Computed values

With PET-OMat-S (machine-learned potential), we obtain for the cobalt nickel silicide Co3Ni2Si10 (C2/m, No. 12) (-1% uniaxial strain along [100]) a cell volume per atom of 13 Å³/atom. Calculations on InB2N3 (P3m1, No. 156) (-3.6% uniaxial strain along [0001]) with GGA-PBEsol yield a cell volume per atom of 8 Å³/atom. With PET-OMAD-S (machine-learned potential), we obtain for HgCdSSe (P3m1, No. 156) (at 4 GPa) a cell volume per atom of 25 Å³/atom. Calculations on ordered W0.5Mo0.5O3 (Cmm2, No. 35) with PET-OMAD-S (machine-learned potential) yield a cell volume per atom of 14 Å³/atom. Calculations on HfGeSi (F222, No. 22) with GGA-PBEsol yield a cell volume per atom of 16 Å³/atom. With GGA-PBEsol, we obtain for ordered Hf0.5Zr0.5S2 (Cmmm, No. 65) (at 4 GPa) a cell volume per atom of 22 Å³/atom. With PBEsol+U, we obtain for the magnesium molybdenum oxide MgMoO4 (Cmcm, No. 63) a cell volume per atom of 13 Å³/atom. Measurements on MgMoO4 (C2/m) find a volume of 13.23 Å³/atom (293 K, diffraction). Calculations on Cd2SSe (R-3m) with vdW-DF-cx yield a cell volume per atom of 21 Å³/atom. With SevenNet-0 (machine-learned potential), we obtain for cubic perovskite TlCsCl3 (Fm-3m, No. 225) a cell volume per atom of 36 Å³/atom. Calculations on SnCSi6 (R3m, No. 160) (+1% biaxial strain in the (0001) plane) with GFN1-xTB (tight binding) yield a cell volume per atom of 20 Å³/atom. With rVV10, we obtain for ScGe2SbS5 (P3m1, No. 156) a cell volume per atom of 22 Å³/atom. Calculations on the titanium tungsten germanide TiWGe (P-62m, No. 189) (at 12 GPa) with r²SCAN yield a cell volume per atom of 15 Å³/atom.